DFT results

When MoPt2-type Ni2V (a is the shortest and c the longest lattice vector) is calculated with RPBE, the a is 2.561 Å, the length of lattice vector b is 3.585 Å and the c lattice constant is 7.684 Å. When it is measured, a = 2.559, b = 3.549, c = 7.641 Å (diffraction, on the paper's own axes).